Simulation summary

Calculations on GeClBr in C2/m with DFT-LDA yield a calculated lowest direct band-gap energy E_dir of 2.110 eV. Calculations on TiIrCuAl6 in P4mm with WC yield a D(E) averaged from about 0.2 eV below to about 0.2 eV above EF of 0.405 states/eV per atom. Calculations on NaAuBaTeSe in No. 3 (-2.4% uniaxial strain along [010], other dimensions held) with r2SCAN meta-GGA yield a total (electronic + ionic) dielectric constant of 10.9. With HSE06 hybrid DFT, we obtain for SnBi₄S₇ in No. 164 (-2.4% uniaxial strain along [11-20]) a calculated lowest direct band-gap energy E_dir of 1.125 eV. Calculations on YZr₄O₉ in No. 1 with HSE06 hybrid DFT yield a calculated bandgap energy of 0.00 eV. Calculations on In₂Se₂S in No. 8 with MACE-MPA-0+D3(BJ) (machine-learned potential) yield a compression modulus of 32 GPa. Calculations on ordered ZnSe₀.₁₂₅Te₀.₈₇₅ in No. 115 with TASK yield a calculated bandgap energy of 2.48 eV. With HSE06 hybrid DFT, we obtain for CoNiGa₂ in No. 123 a total magnetic moment per atom of 0.38 μ_B/atom. Calculations on Pb₄CdSnS₆ in No. 164 with PET-MAD-S 1.6 (machine-learned potential) yield a V/N of 25.2 A^3/atom. With HSE06 hybrid DFT, we obtain for V₅Pb in No. 65 a ΔEf of 0.07 eV/atom. Measurements on MoP (P-6m2) find a volume of 14.35 Å³/atom (diffraction). With DFT (PBEsol), we obtain for hexagonal molybdenum phosphide a V/N of 14.1 A^3/atom. Calculations on Li₂HgBr₄ in No. 111 with PBEsol+U+D3(BJ)-ATM yield a softest optical mode frequency at q = 0 (negative if unstable) of 33.80 cm-1, a mean clamped-ion dielectric constant of 3.949, an isotropically averaged refractive index n(λ → ∞) of 1.987 and a Δn (ne − no) of -0.019. With SOGGA11, we obtain for Mo4ZnSiC2 in P-6m2 a V/N of 13.3 A^3/atom. With DSH, we obtain for Rb₂SeI₄ in No. 139 a calculated lowest direct band-gap energy E_dir of 3.572 eV. Calculations on LiMgLaPd2 in I-4m2 (+0.8% uniaxial strain along [100]) with r2SCAN meta-GGA yield a V/N of 20.5 A^3/atom. Calculations on IrZnIn₂ in No. 194 with PET-OMAD-S (machine-learned potential) yield a ΔEf of -0.14 eV/atom. Calculations on Al₂In₂NAsSb₂ in No. 42 with MACE-MPA-0 (machine-learned potential) (remark: doubtful: it relaxed to a cell whose proportions differ from the given one's by over 8%) yield a compression modulus of 62 GPa. With PBEsol+D3, we obtain for zincblende magnesium selenide a V/N of 25.9 A^3/atom. Calculations on CaPd₂ in No. 74 with DFT-LDA (remark: doubtful: it includes the strain energy of another functional's geometry) yield a ΔEf of -0.49 eV/atom. With r²SCAN+D3(BJ)-ATM, we obtain for SrAg₂Ga in No. 166 (+0.8% uniaxial strain along [1-100]) a V/N of 24.0 A^3/atom. Calculations on FeNi2Te4 in C2/m (+1% biaxial strain in the (001) plane) with DFT (PBEsol) yield a D(E) averaged from about 0.2 eV below to about 0.2 eV above EF of 0.835 states/eV per atom, an energy relative to the unstrained structure of 2.159 meV/atom and a ⟨σ∥⟩ (tension positive) of 1.775 GPa. Calculations on Na₄HgP₂ in No. 166 with PET-OMAD-S (machine-learned potential) yield an orientation-averaged phonon thermal conductivity at 300 K of 1.619 W/m·K, a phonon thermal conductivity perpendicular to the c-axis at 300 K of 1.724 W/m·K, a κL along the c axis at 300 K of 1.409 W/m·K and a lattice thermal conductivity (κxx + κyy + κzz)/3 at 300 K with one isotope per element of 1.621 W/m·K. As measured, unstrained SnS2 (P-3m1) has a smallest direct gap of 2.88 eV (optical measurement). With B3LYP, we obtain for 4H-SnS2 in P63mc (+5.4% shear strain between [0001] and [1-100]) a calculated lowest direct band-gap energy E_dir of 2.985 eV. Calculations on MgAg₂Al₂ in No. 12 (at 3 GPa) with PET-OMat-S (machine-learned potential) (remark: without LO-TO splitting) yield a highest-frequency Γ mode without LO–TO splitting of 357 cm-1.